Computed values

Within r²SCAN, the (110) surface of GaTcO4 [I41md] is found to have a surface energy of 1.16 J/m². Within r²SCAN, Fe3Ge [I4/mmm] is found to have a largest atomic moment of 2.70 μB, a magnetisation of 1.84 T, a size of the spin polarisation at Fermi level of 37 % and a lead of parallel spins over the best other order of 122 meV per magnetic atom. When Fe3Ge (Pm-3m) is measured, the ordered moment is 2.2 μB (for Fe, magnetization and Mossbauer spectroscopy). When Fe3Ge (hexagonal DO19, P63/mmc) is measured, the saturation moment per atom is 1.637 μB (5 K, VSM magnetometry). BaLa2SnTe2 [C2/c] was studied in r²SCAN, where its formation energy equals -1.57 eV per atom. Within r²SCAN, the (11-23) surface of Ru3B [R-3c] is found to have a surface energy of 1.91 J/m². BeAlB [F-43m] was studied in HSE, where its calculated least direct gap equals 2.94 eV. VTc2O6 [P42/mnm] was studied in r²SCAN+U, where its density equals 5.95 g/cm³ and its energy above competing phases equals -7 meV/atom. Within r²SCAN, TiRu3B2 [Pm] is found to have a volume of 11.4 Å³ per atom. Within HSE, double perovskite Ba2MgMoO6 is found to have a calculated band gap of 3.46 eV. Experimentally, Ba2MgMoO6 (Fm-3m) has a band gap of 2.7 eV (powder, diffuse reflectance). WNF [P4/nmm] was studied in r²SCAN, where its density equals 10.18 g/cm³, its energy above competing phases equals 278 meV/atom, its cohesive energy equals 5.71 eV/atom and its states at Fermi level equals 0.27 per eV per atom. Re2Si [Cmcm] was studied in r²SCAN, where its magnetic moment equals 0.00 μB per atom. Within r²SCAN, the (10-10) surface of Cr2Zn [P-3m1] is found to have a surface energy of 1.85 J/m². The (103) surface of Y3SiH4 [P4/mmm] was studied in r²SCAN, where its work function equals 3.14 eV. BaMoAgP3 [P1] (no spin) was studied in r²SCAN, where its formation energy equals -0.63 eV per atom. CuZnGaS3 [I212121] was studied in r²SCAN, where its magnetic moment equals 0.00 μB per atom. Within r²SCAN, La3Co4Ni11 [Cmmm] is found to have a shear modulus of 51 GPa and a Young's modulus of 135 GPa. Mo4RhB4 [C2/m] was studied in r²SCAN, where its density equals 9.08 g/cm³, its energy above competing phases equals 29 meV/atom, its cohesive energy equals 6.32 eV/atom and its states at Fermi level equals 0.49 per eV per atom. Within r²SCAN+rVV10, BiHg4GaS4 [F-43m] is found to have a magnetic moment of 0.00 μB per atom. CuMnTeS [P3m1] was studied in r²SCAN, where its shear modulus equals 11 GPa and its Young's modulus equals 30 GPa. Within r²SCAN, Na2MgSc2Te5 [P3m1] is found to have a volume of 28.8 Å³ per atom. In2RuMoSe6 [R-3m] was studied in r²SCAN+rVV10 (remark: the magnetic order is undecided), where its largest atomic moment equals 1.87 μB, its magnetisation equals 0.10 T, its size of the spin polarisation at Fermi level equals 65 % and its lead of parallel spins over the best other order equals 0.0 meV per magnetic atom. Ni3TiO5 [P1] was studied in r²SCAN+U, where its density equals 5.75 g/cm³ and its energy above competing phases equals 40 meV/atom. B2S3 [Cm] was studied in derived from G0W0 from HSE06, where its widening of HSE06's gap by G0W0 equals 1.15 eV. Within r²SCAN, MnFe2Pd [P63/mmc] is found to have a largest atomic moment of 3.66 μB, a magnetisation of 0.00 T, a size of the spin polarisation at Fermi level of 0.00 % and a lead of parallel spins over the best other order of -15 meV per magnetic atom. Within r²SCAN, the (11-2) surface of Co2RuBe3 [C2/m] is found to have a surface energy of 2.51 J/m². MgNb2RuSe6 [Pm] was studied in r²SCAN+rVV10 (remark: the magnetic order is undecided), where its largest atomic moment equals 0.16 μB, its magnetisation equals 0.00 T, its size of the spin polarisation at Fermi level equals 0.00 % and its lead of parallel spins over the best other order equals -3 meV per magnetic atom. Within r²SCAN, rock-salt magnesia is found to have a bulk modulus of 167 GPa. Measurements on it find a bulk modulus of 163 GPa (periclase). Within r²SCAN+rVV10, SiSO4 [P21] is found to have a density of 2.18 g/cm³, an energy above competing phases of 36 meV/atom and a cohesive energy of 5.25 eV/atom. TaGaC [P3m1] was studied in r²SCAN, where its volume equals 13.3 Å³ per atom. Cr5Mn4FeH10 [P4/m] was studied in r²SCAN, where its volume equals 7.0 Å³ per atom. La2FeS4 [Pbam] was studied in r²SCAN+rVV10, where its density equals 4.67 g/cm³, its energy above competing phases equals 127 meV/atom and its cohesive energy equals 5.51 eV/atom. Experiment gives La2FeS4 (monoclinic superstructure) a density of 4.98 g/cm³ (X-ray density, X-ray diffraction). MoMnSb2 [P21/m] was studied in the RPA on formation and cohesion (on r²SCAN's orbitals) (remark: from α-Mn), where its formation energy by the RPA equals -0.08 eV per atom. Within r²SCAN, CuHgF7 [C2/c] is found to have a volume of 15.7 Å³ per atom.